Sb2O3 (Fd-3m): calculated and measured properties

Static dielectric constant. Calculations give 10 with r2SCAN+rVV10 and 7.8 with r2SCANh. In the lab it is 12.8 (senarmontite, at about 2 MHz).

Lattice constant a. Calculations give 11.49 Å with HSE06, 11.69 Å with vdW-DF2, 11.1 Å with r2SCAN+rVV10, 11.06 Å with r2SCAN+D3(BJ), 10.84 Å with LDA, 11.12 Å with r2SCAN+D3, 11.47 Å with PBE0, 11.57 Å with PBE, 11.06 Å with PBEsol, 11.28 Å with r2SCAN0, 11.3 Å with r2SCAN, 11.2 Å with MS2, 11.22 Å with optB88-vdW and 11.15 Å with r2SCAN+D4. In the lab it is 11.14 Å (senarmontite), 11.152 Å (senarmontite, cubic, 299 K), 11.16 Å (D6_1 (cubic), diffraction) and 11.15 Å (alpha, cubic senarmontite, 300 K, powder neutron diffraction).

Bulk modulus. Calculations give 17 GPa with r2SCAN and 25 GPa with r2SCAN+rVV10. In the lab it is 20 GPa (powder, X-ray diffraction in a diamond anvil cell).

Formation energy. Calculations give -1.321 eV/atom with PBEsol, -1.279 eV/atom with HSE06, -1.312 eV/atom with PBE+D3, -1.32 eV/atom with SCAN, -1.446 eV/atom with r2SCAN+rVV10, -1.303 eV/atom with MS2, -1.533 eV/atom with LDA, -1.466 eV/atom with rev-vdW-DF2, -1.276 eV/atom with PBE, -1.232 eV/atom with revPBE+D3, -1.412 eV/atom with vdW-DF3-opt2, -1.297 eV/atom with PBE0, -1.406 eV/atom with r2SCAN and -1.339 eV/atom with vdW-DF-cx. In the lab it is -708.8 kJ/mol, or -1.469 eV/atom (formation enthalpy, cubic, 298 K), -336.8 kcal/mol for Sb4O6, or -1.461 eV/atom (formation enthalpy, senarmontite, cubic), -711.3 kJ/mol, or -1.474 eV/atom (formation enthalpy, cubic, 298 K) and -344.3 kcal/mol for Sb4O6, or -1.493 eV/atom (formation enthalpy, senarmontite, 298 K).

Band gap. Calculations give 3.51 eV with r2SCAN+D3, 2.94 eV with LDA, 4.06 eV with HSE06+D3, 3.43 eV with r2SCAN+D4, 2.96 eV with PBEsol, 3.67 eV with r2SCAN, 4.35 eV with r2SCANh, 3.58 eV with SCAN, 4.34 eV with HSE06, 3.45 eV with PBE, 5.25 eV with PBE0, 3.32 eV with MS2, 3.74 eV with LAK and 5.16 eV with DD-RSH-CAM with spin-orbit coupling. Experiment gives 4.2 eV (senarmontite) and 4.0 eV (optical gap, roughly, for indirect transitions, at an unstated temperature, by optical measurements).

Density. Calculations give 5.67 g/cm³ with r2SCAN+rVV10, 5.37 g/cm³ with r2SCAN, 5.59 g/cm³ with r2SCAN+D4, 5.727 g/cm³ with r2SCAN+D3(BJ), 5.36 g/cm³ with r2SCANh, 5 g/cm³ with PBE, 5.09 g/cm³ with HSE06, 5.86 g/cm³ with HSE06+D3 and 5.63 g/cm³ with r2SCAN+D3. Measurements give 5.5837 g/cm³ (senarmontite, cubic, 299 K, X-ray density) and 5.5 g/cm³ (senarmontite, specific gravity of mineral).

Volume. Calculations give 18.88 Å³/atom with PBE0, 16.92 Å³/atom with PBEsol, 18.03 Å³/atom with r2SCAN, 19.36 Å³/atom with PBE, 19.02 Å³/atom with HSE06, 17.64 Å³/atom with optB88-vdW, 19.97 Å³/atom with vdW-DF2, 21.25 Å³/atom with B3LYP, 17.27 Å³/atom with optB86b-vdW, 16.52 Å³/atom with HSE06+D3, 17.31 Å³/atom with r2SCAN+D4, 16.9 Å³/atom with r2SCAN+D3(BJ), 16.14 Å³/atom with LDA and 18.05 Å³/atom with r2SCANh. Experiment gives 17.34 Å³/atom (diffraction).